First-principles data

CuBiO2 [P3m1]; PBE+D3; conduction-band effective mass 0.54 m₀
monoclinic YMg4RbAs4 [P2/m]; LAK; conduction-band effective mass 0.37 m₀
hexagonal germania, biaxially strained by +1% in the (10-10) plane; GGA-PBE; conduction-band effective mass 0.43 m₀
tetragonal SnTi2Sr3O9 [P4/mmm], -2.4% axial strain along [001] at fixed cross-section; GGA-PBE; conduction-band effective mass 0.61 m₀
trigonal LiAuBrI [P3m1]; PBE+D3(BJ); conduction-band effective mass 0.20 m₀
cubic Au4AsF [P-43m]; GGA-PBE; conduction-band effective mass 0.12 m₀
tetragonal MgKCsTe2 [P-4m2]; r²SCAN; conduction-band effective mass 0.27 m₀
tetragonal SrTiO3 [I4/mcm], -3.6% biaxial strain in the (001) plane; mBJ; conduction-band effective mass 0.92 m₀; vs observed: unstrained SrTiO3 (I4/mcm): electron mass = 1.5 m_e (single crystal, quantum oscillations)
SnSi3O8 [C2/m]; LDA; conduction-band effective mass 0.39 m₀
monoclinic NaCO2 [P2_1/c], uniaxial [010] strain of -1%; WC; conduction-band effective mass 3.36 m₀
monoclinic Pb5GeS4Se2 [C2/m]; GGA-PBE (remark: doubtful); conduction-band effective mass 0.14 m₀
rhombohedral NbBiLi2O6 [R3], +1.5% axial strain along [0001] at fixed cross-section; GGA-PBEsol; conduction-band effective mass 0.74 m₀
orthorhombic GaIn4P5 [Imm2], uniaxial [001] strain of +1.5%; GGA-PBEsol; conduction-band effective mass 0.05 m₀
rhombohedral aluminum oxide [R-3], +2% axial strain along [0001] at fixed cross-section; GGA-PBEsol; conduction-band effective mass 0.38 m₀
rhombohedral GaScY2N4 [R-3m]; GGA-PBEsol; conduction-band effective mass 0.30 m₀
monoclinic In3Se2S [Cm], biaxially strained by +2% in the (100) plane; LDA (remark: doubtful: the gap is so narrow that the bands may be inverted); conduction-band effective mass 0.07 m₀